{"formula": "Ti2GeC MAX phase", "sg": "P63/mmc", "xc": "r2SCAN+D4", "formation energy [eV per atom]": -0.91}
{"formula": "CuNb₃O₈", "sg": "P2₁/c", "xc": "HSE", "calculated least direct gap [eV]": 2.15, "expt.": "smallest direct gap = 1.45 eV (powder, optical absorption edge)"}